Computed values

crystal	symmetry	case	method	result	expt.
alpha-Ca(BH4)2	Fddd	-	HSE06 hybrid DFT	computed minimum direct band gap 6.29 eV	-
tetragonal Li5Sc6Mg2Al5	P4/mmm, no. 123	-	DFT (PBEsol)	mean atomic volume 20 Å³ per atom	-
tetragonal CdGeN2	I-42d, no. 122	-	a calculation of effective masses (r²SCAN on HSE06's structure, without spin-orbit coupling)	effective hole mass m_h* along the direction of smallest mass 1.24 m₀; hole effective mass in the heaviest direction 1.33 m₀; VB1–VB2 splitting at the VBM 0.28 eV; smallest splitting between the lowest and next conduction bands near the conduction band minimum 2.39 eV; minimum VB1–VB2 splitting over states near the VBM 0.21 eV	-
tetragonal NaLiS	P4/nmm, no. 129	-	HSE06 hybrid DFT	computed minimum direct band gap 4.26 eV	-
LaCuIn	P-62m	-	r2SCAN meta-GGA	E_f -0.5 eV atom⁻¹	-
Ag2Hg9Sb4I8	P-4	-	r2SCAN meta-GGA	electron effective mass for density of states calculations 0.12 m₀; effective electron mass m_n* in the direction of lowest mass 0.13 m₀; maximum directional electron effective mass 0.14 m₀; energy separation to the next conduction band at the CBM 1.25 eV; hole DOS mass 1.99 m₀; effective hole mass m_h* along the direction of smallest mass 1.88 m₀	-
tetragonal Li2NiF4	I4/mmm, no. 139	-	r²SCAN+U	B 72 GPa; rigidity modulus 42 GPa; modulus of elasticity 106 GPa	-
monoclinic NiSiP4	P2/m, no. 10	-	r2SCAN meta-GGA	computed band gap 0.0 eV	-
trigonal SbTeCl	P3m1, no. 156	-	G0W0 with spin-orbit coupling	computed band gap 1.5 eV	-
orthorhombic MoCoP	Pnma, no. 62	-	r2SCAN meta-GGA	net magnetic moment μ 0.0 Bohr magnetons per atom	-
orthorhombic Na2Ni3S4	Fmmm, no. 69	-	r2SCAN meta-GGA	E_f -0.7 eV atom⁻¹	-
hexagonal RbNi3Se4	P6/mmm, no. 191	-	r2SCAN meta-GGA	ρ 4.70 g cm⁻³; E_coh per atom 3.65 eV atom⁻¹; D(E_F) 0.517 per eV per atom	-
Na2TaNbO6	R3	-	r²SCAN+rVV10	ρ 5.47 g cm⁻³; E_hull (compound itself excluded from the hull) 25 meV per atom; E_coh per atom 6.28 eV atom⁻¹	-
hexagonal NaYb3N	P63/mmc, no. 194	-	r²SCAN+rVV10	ρ 6.83 g cm⁻³; E_hull (compound itself excluded from the hull) 177 meV per atom; E_coh per atom 3.07 eV atom⁻¹; D(E_F) 1.19 per eV per atom	-
rhombohedral InPb2Bi	R-3m, no. 166	-	r2SCAN meta-GGA	net magnetic moment μ 0.0 Bohr magnetons per atom	-
rhombohedral Ra3SnSe3S	R3m, no. 160	-	r²SCAN+rVV10	ρ 6.09 g cm⁻³; E_coh per atom 4.28 eV atom⁻¹	-
monoclinic Na2CdGeO4	Pc, no. 7	-	r2SCAN meta-GGA	hole effective mass in the heaviest direction 18.13 m₀; VB1–VB2 splitting at the VBM 0.17 eV; smallest splitting between the lowest and next conduction bands near the conduction band minimum 2.89 eV; minimum VB1–VB2 splitting over states near the VBM 0.00 eV	-
cubic MnFeCoSi	F-43m, no. 216	-	r2SCAN meta-GGA	compression modulus 238 GPa	-
tetragonal LiBF4	I-4, no. 82	-	HSE06 hybrid DFT	computed band gap 10.5 eV	-
Ni5Te4	Pmm2	-	r2SCAN meta-GGA	computed band gap 0.0 eV	-
monoclinic Pb2SnIF5	Cm, no. 8	-	r²SCAN, of the electrons alone	n 2.058; n_max − n_min 0.172	-
monoclinic Sr4SiI4	C2/m, no. 12	-	r²SCAN+rVV10	E_f -1.5 eV atom⁻¹	-
orthorhombic BaSi2O5	Pmn21, no. 31	non-spin-polarized	r2SCAN meta-GGA	mean atomic volume 15 Å³ per atom	BaSi2O5 (Pnma): volume = 15.05 Å³/atom (diffraction)
cubic OsIrAl2	Fm-3m, no. 225	-	DFT (PBEsol)	mean atomic volume 13 Å³ per atom	-